First-principles data

With HSEsol, we obtain for W₄Rh₅Zn (101) (P4/mmm, #123) (5.4 Å film) (remark: doubtful: it includes the strain energy of another functional's geometry) a surface energy of 3.29 J/m².
Calculations on BaSr₂CaSb₂O (100) (I4mm, #107) (9.9 Å film) with DFT (LDA) yield an electron affinity of 1.29 eV.
Calculations on CaLa₂P (112̄0) (R3̄m, #166) (4.0 Å film) with DFT-HSE06 yield a work function of 2.44 eV.
Calculations on Ag substituting for In in Y2ZrInC (P4/mmm) (1 in 6) with MVS yield a density of states within about 0.4 eV of the Fermi level of 0.461 states/eV per atom.
With AM05, we obtain for the (0001) surface of Mg2PtSn (P63/mmc) (12.6 Å film) (remark: doubtful) a density of states within about 0.2 eV of the Fermi level of 0.292 states/eV per atom.
With BEEF-vdW, we obtain for the (110) surface of VSnO4 (I41md) (13.9 Å film) a density of states within about 0.2 eV of the Fermi level of 0.282 states/eV per atom, a spin polarisation near the Fermi level of 81.31 % and a largest spin moment on one atom of 1.207 μB.
With DFT-r2SCAN, we obtain for Al₂SiSe (110) (I4̄2d, #122) (8.0 Å film) a surface energy of 0.79 J/m².
Calculations on Sc₂Ir₃In₂ (Cm, #8) with HISS yield a density of states within about 0.4 eV of the Fermi level of 0.456 states/eV per atom.
Calculations on Y₄Hf₂ZrO₁₂ (P1, #1) with r2SCAN+rVV10 (remark: doubtful: it includes the strain energy of another functional's geometry) yield an energy of formation of -4.00 eV per atom.
With M05, we obtain for a Sc atom occupying a Sr lattice site in SrO₂ (Cmcm, #63) (1 in 16) (remark: doubtful) a calculated widest gap near the Fermi level of 3.622 eV.
Calculations on the (001) surface of Ti2Co (I4/mmm) (9.5 Å film) with BLYP yield a density of states within about 0.2 eV of the Fermi level of 1.407 states/eV per atom and a largest spin moment on one atom of 0.009 μB.
Calculations on MgTiO₃ (001) (P1̄, #2) (10.1 Å film) with r2SCAN+D3(BJ) yield a calculated smallest direct gap of 3.945 eV. Experimentally, bulk MgTiO3 (geikielite, R-3) has a band gap of 3.7 eV.
With DFT-PBEsol, we obtain for TaNb₁₄Mo (P4/mmm, #123) a density of states within about 0.4 eV of the Fermi level of 1.333 states/eV per atom.
Calculations on La3Pt2Ge4 (C2/m) with DFT-r2SCAN yield a density of states within about 0.2 eV of the Fermi level of 0.451 states/eV per atom.
Calculations on PdNi₃ (110) (P4/mmm, #123) (7.3 Å film) with PBEsol+DMFT yield a largest lasting moment of a d shell in the paramagnet of 0.815 μB, a largest instantaneous moment of a d shell of 1.049 μB and a mass enhancement of the quasiparticles of 4.380.
With DFT-r2SCAN, we obtain for a neutral missing Te atom in Sc₅GaTe₄ (I4/m, #87) (30-atom cell) a mean outward shift of the defect site's first shell of neighbours of -0.055 Å and a largest shift of a host atom of 0.099 Å.
Calculations on SrWO4 (Cmc21) with mBEEF yield a calculated smallest direct gap of 2.837 eV.
Calculations on the (101) surface of Rh4Pt5Zn (P4/mmm) (10.8 Å film) with BEEF-vdW yield a density of states within about 0.2 eV of the Fermi level of 1.548 states/eV per atom.
Calculations on the (001) surface of ZrF4 (P21/c) (15.3 Å film) with WC yield an electron affinity of 4.82 eV.
Calculations on a film with its surfaces parallel to the (110) planes of Ir₄Rh₄Ni (about 11 Å thick (on the ordered crystal's own axes), with Pt for the outermost Ir) with DFT-r2SCAN yield a density of states within about 0.2 eV of the Fermi level of 1.280 states/eV per atom.
With DFT-r2SCAN, we obtain for BaAg₂Sn₂ (I4/mmm, #139) a lattice constant a of 4.847 Å and a lattice constant c of 11.52 Å. In experiments on BaAg2Sn2 (I4/mmm), a = 4.81, c = 11.35 Å (single crystal, single-crystal X-ray diffraction).
Calculations on a neutral O interstitial in Zr5Cu3 (P4/mmm) (32-atom cell) with DFT-r2SCAN yield a largest shift of a host atom of 0.292 Å.
Calculations on the (010) surface of TaNb2W2Mo (Amm2) (4.5 Å film) with DFT-PBEsol yield a surface energy of 2.95 J/m².
With DFT-PBEsol, we obtain for a neutral Be-on-Zn antisite in MgBeZnTe3 (P3m1) (24-atom cell, from the pure elements) a defect formation energy of 0.19 eV.
With DFT-HSE06, we obtain for a (110) film of PdCu4Zn5 (about 8 Å thick) a work function of 4.60 eV.
With SG4, we obtain for Ca₃PdAl₃Ge₂ (P6̄2m, #189) a density of states within about 0.4 eV of the Fermi level of 0.396 states/eV per atom.
Calculations on HfZrTiNi₄As₂P₂ (Pm, #6) with DFT-PBEsol yield a volume of 14.4 Å³ per atom.
With DFT-HSE06, we obtain for a film with its surfaces parallel to the (100) planes of FeRh₂Ge (about 8 Å thick (on the ordered crystal's own axes), with Co for the outermost Fe) a net moment of 0.95 μB per atom.
With AM05, we obtain for Ag₃BrI₂ (Cm, #8) a calculated widest gap near the Fermi level of 1.216 eV and a calculated gap between filled and empty levels of 1.216 eV.
With MS-PBEl, we obtain for Cl substituting for Te in Sc2AsTe (R-3m) (1 in 7) (remark: doubtful: it includes the strain energy of another functional's geometry) a substitution energy of 0.13 eV.
With r2SCAN+rVV10, we obtain for a Mg atom occupying a Ga lattice site (next to 4 N) in Ga₃N₂As (P6₃mc, #186) (1 in 24) a substitution energy of -2.01 eV.
With DFT-r2SCAN, we obtain for neutral antisite Ba on the Sc sublattice in Ba₃Sc₂TaO₉ (P3̄m1, #164) (30-atom cell) a density of states within about 0.4 eV of the Fermi level of 0.347 states/eV per atom.